Calculated properties

Task: estimate the HSE06 result for Cs2LiIr(CN)6 (Fm-3m).
Answer: calculated lowest direct bandgap 7.14 eV

Q: What does PBE give for D019 MoCo3 (P63/mmc)?
A: The bulk modulus is 264 GPa.

Task: estimate the optB86b-vdW result for tetragonal BiOBr (P4/nmm).
Answer: ρ 7.98 g cm⁻³ and decomposition energy ΔEd (compound minus competing phases) -92 meV/atom
As measured, it has a density of 8.08 g/cm³ (tetragonal, 298 K).

Q: What does PBE give for hexagonal Laves phase ReBe2?
A: The magnetic moment is 0.00 μB/atom.

Q: What does PBE give for La7Ir3 (P6_3mc)?
A: The magnetic moment is 0.00 μB/atom.

Q: What does r2SCAN give for KAgCu(CN)3 (Cm)?
A: The volume is 20.4 Å³ per atom.

Task: estimate the r²SCAN+U result for CaCr2O4 (Pmmn).
Answer: formation energy from the elements -2.70 eV atom⁻¹
Measurements on CaCr2O4 (phase not stated) find a formation enthalpy of -1830 kJ/mol (298 K).

Q: What does r²SCAN+U give for FeVSiO4 (C2/c)?
A: The volume is 10.0 Å³ per atom.

Q: What does r2SCAN give for MoGaB (Cmcm)?
A: The G-modulus is 133 GPa and the modulus of elasticity in tension is 333 GPa.

Task: estimate the r2SCAN result for Heusler GdPd2In.
Answer: volume 19.6 Å³ per atom
In the lab, it shows a volume of 19.27 Å³/atom (diffraction).

Q: What does r²SCAN+rVV10 give for GeAs2Te (R3m)?
A: The ρ is 5.82 g cm⁻³, the decomposition energy ΔEd (compound minus competing phases) is 53 meV/atom, the cohesive energy per atom is 3.16 eV atom⁻¹ and the density of states at the Fermi energy is 0.08 per eV per atom.

Task: estimate the r²SCAN+U result for Li2V3WO8 (C2/m) (remark: the magnetic order is undecided).
Answer: magnetic moment 0.36 μB/atom